RbF (rubidium fluoride) in Pm$\bar{3}$m
functional: PBE
volume: 20.6 Å³/atom
observed: RbF (Fm-3m): volume = 22.43 Å³/atom (diffraction)

intermetallic Y$_2$MnIrPb$_2$ in P$\bar{4}$m2
functional: PET-OMat-S (machine-learned potential)
volume: 23.8 Å³/atom

SrHgAsBr in Pmm2
functional: PBE
volume: 32.8 Å³/atom

wurtzite GaAs in P6$_3$mc
functional: LDA
volume: 22.2 Å³/atom
observed: GaAs (F-43m): volume = 22.59 Å³/atom (diffraction)

β-BiI in C2/m, +2.25% uniaxial strain along [100]
functional: PET-OMat-S+D3(BJ) (machine-learned potential)
volume: 39.7 Å³/atom
observed: unstrained BiI (C2/m): volume = 39.78 Å³/atom (diffraction)

BaAl$_2$RuO$_6$ (barium aluminum ruthenium oxide) in R32
functional: PBEsol
volume: 11.0 Å³/atom

MnP-type NiSi, at 8 GPa
functional: r²SCAN
volume: 11.4 Å³/atom
observed: NiSi (Pnma) at ambient pressure: volume = 12.10 Å³/atom (diffraction)

intermetallic IrCo$_7$ in Fmmm
functional: PBEsol
volume: 11.0 Å³/atom

intermetallic LaCuAl$_3$ in I4mm
functional: PET-OMat-S (machine-learned potential)
volume: 19.8 Å³/atom

LuSi$_2$NbO$_8$ in I$\bar{4}$m2, +1.2% isotropic strain within the (100) plane
functional: PBE
volume: 11.3 Å³/atom

intermetallic Mo$_2$Ru$_3$ in R$\bar{3}$m, +2% isotropic strain within the (10$\bar{1}$0) plane
functional: PBE
volume: 15.0 Å³/atom

TiRuO$_3$ (titanium ruthenium oxide) in Cc
functional: PBE+U
volume: 10.6 Å³/atom

C11Si in Cm
functional: PBE
volume: 6.5 Å³/atom

Mo$_2$SSe$_2$Te in P2$_1$/m
functional: PBE+D3(BJ)
volume: 20.7 Å³/atom

rock-salt SnTe
functional: PBEsol
volume: 31.1 Å³/atom
observed: volume = 31.55 Å³/atom (diffraction)

Hf2WNbO8 in Cm, monoclinic
functional: PET-OMat-S (machine-learned potential)
remark: doubtful: it relaxed to a cell whose proportions differ from the given one's by over 8%
volume: 14.0 Å³/atom

AgBiSeTe in R3m
functional: revPBE+D3(BJ)
volume: 31.0 Å³/atom

TaSiC$_2$ in Pmm2
functional: LDA
volume: 11.3 Å³/atom

intermetallic AgInCuSn in Pm
functional: LDA
volume: 18.8 Å³/atom

GeSb$_2$Te$_4$ in R$\bar{3}$m, uniaxially strained by -0.75% along [1$\bar{1}$00]
functional: MACE-MPA-0 (machine-learned potential)
volume: 30.4 Å³/atom

Mg2Zn3O5 in I-4m2, -0.75% uniaxial strain along [001]
functional: rigid-ion Morse (force field)
volume: 11.8 Å³/atom

TaPtSe$_4$ (tantalum platinum selenide) in P2/m, at 1 GPa
functional: optB88-vdW
volume: 22.9 Å³/atom

cubic SrZrO$_3$, at 7.5 GPa
functional: LAK
volume: 14.0 Å³/atom
observed: SrZrO3 (Pnma) at ambient pressure: volume = 13.79 Å³/atom (diffraction)

PdSe2 in Pa-3, started as pyrite
functional: LDA
volume: 18.9 Å³/atom
observed: PdSe2 (Pbca): volume = 21.20 Å³/atom (diffraction)